Simulation summary

As measured, MgZn3Te4 (alloy, F-43m) has a band gap of 2.4 eV (UV-vis-NIR transmittance). Calculations on MgZn3Te4 (I-42m) with DD-RSH-CAM with spin-orbit coupling yield a calculated band gap of 2.70 eV.